Calculated properties

Within HSE06+D3(BJ), triclinic C₇H₅Br₂NO₂ (P-1, #2) (uniaxial strain ε = -3% along [001]) is found to have a theoretical band gap of 3.69 eV. rhombohedral Mo₅Al₂C₂N (R-3m, #166) (under 15 GPa pressure) was studied in MS2, where its theoretical band gap equals 0.00 eV. orthorhombic YLu₂TaO₇ (Cmcm, #63) was studied in mBEEF (remark: doubtful: it includes the strain energy of another functional's geometry), where its formation energy equals -3.67 eV/atom. Within MACE-MPA-0 (machine-learned potential), rhombohedral Nb₂NiCo₃ (R-3m, #166) is found to have a bulk modulus of 235 GPa. Within GFN1-xTB (tight binding), tetragonal TiPt₇ (I4/mmm, #139) ((001) plane strained biaxially by -0.5%) is found to have an energy relative to the unstrained cell of 0.612 meV/atom and a mean in-plane stress, positive in tension of -0.644 GPa. Within LDA, monoclinic CuHgTlTe₃ (Cm, #8) is found to have a formation energy of -0.10 eV/atom. NbWC2 (Pmm2) was studied in rev-vdW-DF2, where its density of states within about 0.4 eV of the Fermi level equals 0.533 states/eV per atom. Within r2SCAN, orthorhombic Cu₇AuIn (Imm2, #44) is found to have a lattice constant a of 3.643 Å, a lattice constant b of 8.095 Å, a lattice constant c of 8.097 Å, a density of 10.52 g/cm³ and a mean distance to the nearest neighbour of 2.554 Å. Within r2SCAN+rVV10, orthorhombic V₆MnCo (Cmmm, #65) (Cmmm ordered phase) is found to have a volume of 12.1 Å³/atom. Within HSEsol, rhombohedral BiNi₂GaO₆ (R3, #146) is found to have a largest spin moment on one atom of 1.679 μB. Within HSE06, Ag3AuSe2 (R32) is found to have a theoretical smallest direct gap of 1.220 eV. In experiments on Ag3AuSe2 (I4132), the band gap is 0.9 eV (powder, diffuse reflectance). tetragonal Zr₄TiC₄ (I4/m, #87) was studied in PBEsol, where its elastic constant C33 equals 449.9 GPa, its elastic constant C44 equals 119.1 GPa, its Poisson's ratio (Hill average) equals 0.209, its longitudinal speed of sound in a polycrystal equals 7.766 km/s, its transverse speed of sound in a polycrystal equals 4.710 km/s and its elastic Debye temperature equals 649.1 K. monoclinic C₇H₇NO₂S₄ (P2₁/c, #14) (under 2 GPa pressure) was studied in DD-RSH-CAM, where its theoretical band gap equals 3.07 eV. Within HSE06, LaP (Pm-3m) is found to have a density of states within about 0.2 eV of the Fermi level of 0.185 states/eV per atom. rhombohedral CdSiCl₆ (R-3, #148) was studied in r2SCAN, where its mean electron effective mass equals 0.50 m_e. AsS (C2/c) (at 1.5 GPa) was studied in GW (G0W0 from r2SCAN), where its theoretical smallest direct gap equals 2.118 eV.